Calculated properties

L10 CoNi (1:1 superlattice) was studied in LDA, where its cell volume per atom equals 10.1 Å^3/atom.
Ti3V3MoFe [R-3, rhombohedral] (2:2 superlattice) was studied in MACE-MPA-0 (machine-learned potential) (remark: doubtful: it relaxed to a cell whose proportions differ from the given one's by over 8%), where its cell volume per atom equals 14.3 Å^3/atom.
Within r²SCAN, tetragonal Mo2B [I4/mcm] is found to have a cell volume per atom of 12.1 Å^3/atom. In experiments on it, the volume is 12.15 Å³/atom (diffraction).
Within GGA-PBEsol, TaTi [Pmma, orthorhombic] (2:2 superlattice) is found to have a cell volume per atom of 17.3 Å^3/atom.
Au2MnRhS4 [P2/c, monoclinic] (2:2 superlattice) was studied in MACE-MPA-0 (machine-learned potential), where its cell volume per atom equals 18.7 Å^3/atom.
Within GGA-PBEsol, InBiV2O8 [P2/c, monoclinic] (2:2 superlattice) is found to have a cell volume per atom of 11.7 Å^3/atom.
Within r²SCAN, Mg2Au4AlGa [P-3m1, trigonal] (1:1 superlattice) is found to have a cell volume per atom of 17.9 Å^3/atom.
Within r2SCAN+D3(BJ), manganese disulphide [P63/mmc, hexagonal] (remark: doubtful: it relaxed to a cell whose proportions differ from the given one's by over 8%) is found to have a cell volume per atom of 17.8 Å^3/atom. When MnS2 (Pa-3) is measured, the volume is 18.76 Å³/atom (diffraction).
Within OFR2, InB2 [P6/mmm, hexagonal] is found to have a cell volume per atom of 11.9 Å^3/atom.
Within r²SCAN, Hf2ZrGeN4O2 [P4mm, tetragonal] (2:2 superlattice) is found to have a cell volume per atom of 16.3 Å^3/atom.
TaMoV2C2 [Pm, monoclinic] was studied in r2SCAN+rVV10, where its cell volume per atom equals 11.9 Å^3/atom.
Au8CuAgIn2 [Pmmm] (1 + 1 superlattice) was studied in HSE, where its cell volume per atom equals 17.8 Å^3/atom.